MgZnO2 (magnesium zinc oxide) (No. 31)
functional: PBE+D3
calculated smallest direct gap: 1.688 eV
lab value: MgZnO2 (alloy, P63mc): band gap = 4.5 eV (film)